Computed values

- BaAgBiS3 in #11: r2SCAN computed band-gap energy 1.40 eV
- TiSi$_3$C$_4$ in P$\bar{4}$m2, tetragonal, pressure: 16 GPa: DD-r2SCANH computed band-gap energy 1.86 eV
- NiIrMo$_2$ in I4/mmm, tetragonal: HISS+SOC computed band-gap energy 0.00 eV
- Pd$_5$SiP in P4/mmm, tetragonal, same cell size and shape as Ni$_5$SiP: HSE12 computed band-gap energy 0.00 eV
- Hg$_4$S$_3$Se in Cm, monoclinic: r2SCAN computed band-gap energy 0.00 eV
- ε-Ti$_2$N in P4$_2$/mnm, tetragonal: HSEsol computed band-gap energy 0.00 eV
- Ca3AlO in Pm-3m, +0.5% uniaxial strain along [110]: HSE03 computed band-gap energy 0.00 eV
- VSrF$_6$ in R$\bar{3}$m, rhombohedral, same cell size and shape as BaVF$_6$: HSE06 computed band-gap energy 3.28 eV
- PdPtTi$_2$Si$_2$ in Pmn2$_1$, orthorhombic: HSE06 computed band-gap energy 0.00 eV
- LaLuCu2O2Se2 in P4mm, +2% biaxial strain in the (100) plane, other dimensions held: r2SCANh computed band-gap energy 1.93 eV
- CaGeN in P4/nmm, tetragonal: HSE06 computed band-gap energy 0.00 eV
- Zn$_3$BeS$_4$ in I$\bar{4}$2m, tetragonal: HSE06 computed band-gap energy 4.00 eV
- Al$_2$SrO$_4$ in Pnma, orthorhombic, pressure: 5 GPa: DD-r2SCANH computed band-gap energy 7.84 eV; vs experiment: Al2SrO4 (P21) at ambient pressure: band gap 6.5 eV
- stannite-type SnCdCu$_2$Te$_4$: PBE0 computed band-gap energy 1.24 eV
- GeNb$_2$SiSb$_2$ in P$\bar{4}$m2, tetragonal: WC+SOC computed band-gap energy 0.00 eV
- PbSnS$_4$ in P3m1, trigonal, 1/1 superlattice: HSE06+D3(BJ) computed band-gap energy 1.25 eV